Compound; Symmetry; System; Functional; Remark; Result; lab value
Co6MnMo; #187; -; GGA-PBEsol; doubtful; net moment 0.1 μB/atom; -
Sn2AlGaBa3; #44; -; PET-MAD-S 1.6 (machine-learned potential); -; "shear modulus (Hill average) 19.49 GPa; Young's modulus (Hill average) 48.62 GPa; Poisson's ratio (Hill average) 0.248; longitudinal speed of sound in a polycrystal 3.415 km/s; transverse speed of sound in a polycrystal 1.978 km/s; elastic Debye temperature 198.8 K"; -
RbK4CuBi2; R-3m; -; PBEsol+D3; -; mean electron mass 0.13 m_e; -
HgPb3Te4; #1; -; MS-PBEl; doubtful; hole mass (harmonic mean over directions) 0.181 m_e; -
In4AuAg2; #12; -; SevenNet-l3i5 (machine-learned potential); doubtful: it relaxed to a cell whose proportions differ from the given one's by over 8%; bulk modulus 51 GPa; -
CuNi2Rh4Co; #99; -; HSE; -; "density of states within about 0.2 eV of the Fermi level 0.586 states/eV per atom; spin polarisation near the Fermi level -51.76 %; largest spin moment on one atom 2.335 μB"; -
InScY6N8; #10; -; MACE-MPA-0 (machine-learned potential); -; bulk modulus 156 GPa; -
Al3Pd2RhY2La; #38; under uniaxial strain of -1.5% in the [001] direction; r²SCAN; -; longest distance from La to its first shell of neighbours 3.362 Å; -
BaLi2SiO4; #121; -2% biaxial strain parallel to (100); r²SCAN; -; "median energy of the optical transitions 11.68 eV; energy relative to the unstrained cell 5.121 meV/atom; mean in-plane stress, positive in tension -3.167 GPa"; -
Mn2KH7; #65; -; TM; doubtful: it includes the strain energy of another functional's geometry; energy of formation 0.0 eV/atom; -
Pt5NiPd4; P4/mmm; -; LDA; -; net moment 0.0 μB/atom; -
HZnOF; #31; -; SCAN0; -; theoretical smallest direct gap 5.884 eV; -
Bi2S3; #159; -; GGA-PBEsol; -; mean electron mass 0.22 m_e; Bi2S3 (Pnma): electron mass = 0.76 m_e (polycrystal, 3.4e+19 carriers per cm³, 295 K)
CsHS; P21/m; -; SCAN; doubtful: it includes the strain energy of another functional's geometry; energy of formation -0.9 eV/atom; CsHS (Pm-3m): formation enthalpy = -263 kJ/mol (298 K)
Cr2SrO5; #11; -; HISS; -; largest spin moment on one atom 1.643 μB; -
Cu3Se2; R32; +3.6% biaxial strain in the (0001) plane; SCAN; -; density of states within about 0.2 eV of the Fermi level 0.653 states/eV per atom; -
Zn6STe5; #156; -1.5% biaxial strain parallel to (10-10); Stillinger-Weber (force field); -; volume 26 Å³/atom; -
C51H33Cl3O4S4; #1; at 2 GPa; rVV10; -; mean electron mass 4.59 m_e; -
GaNi2Co; #123; -2% biaxial strain parallel to (001); SevenNet-l3i5 (machine-learned potential); without LO-TO splitting; top optical phonon 292 cm-1; -
Ti2In3; P4/m; -; r²SCAN; -; energy of formation -0.2 eV/atom; -
TaPb5Sb3O15; #156; -; BLYP; -; hole mass (harmonic mean over directions) 5.046 m_e; -
FeMnCeGe2; #119; -; GGA-PBEsol; -; "lattice constant a 3.958 Å; lattice constant c 10.39 Å; density 8.079 g/cm³; mean distance to the nearest neighbour 2.512 Å"; -
PbGeAl2F10; C2; on the lattice of PbGeGa2F10; PBEsol+D3(BJ); -; mean electron mass 0.79 m_e; -
GeSiO4; #43; +3% [001] uniaxial strain, lateral dimensions fixed; r²SCAN; doubtful; energy relative to the unstrained cell 5.614 meV/atom; -
SbF3; P63/mmc; -; GGA-PBEsol; -; mean electron mass 4.01 m_e; -
MoSrBa2O6; #225; -; GGA-PBEsol; -; energy of formation -2.7 eV/atom; -
Ga5N2P2As; C2221; -; PET-OMat-S+D3(BJ) (machine-learned potential); -; "shear modulus (Hill average) 55.49 GPa; Young's modulus (Hill average) 140.8 GPa; highest zone-centre vibration of the computed cell 536.8 cm⁻¹; energy relative to the Imm2 order -0.494 meV/atom; Poisson's ratio (Hill average) 0.269; Vickers hardness (empirical estimate) 8.379 GPa"; -
NiTa3W2; #123; +2.25% [001]/[100] shear strain; HSE; -; "density of states within about 0.2 eV of the Fermi level 0.693 states/eV per atom; energy relative to the unstrained cell 1.836 meV/atom; shear stress 1.589 GPa"; -
Be2Cd3STe4; #8; -; HSE; doubtful: the result may have an error that comes from the set-up or the analysis; mean distance from the Be site to its first shell of neighbours 2.402 Å; -
C3H7AsO2; #2; -; vdW-DF2; -; theoretical smallest direct gap 4.237 eV; -
ZrPbO3; #11; -; HSE; -; theoretical smallest direct gap 4.201 eV; -
La4Mg3Ge; #123; +1.5% biaxial strain parallel to (110); LDA; -; density of states within about 0.2 eV of the Fermi level 1.038 states/eV per atom; -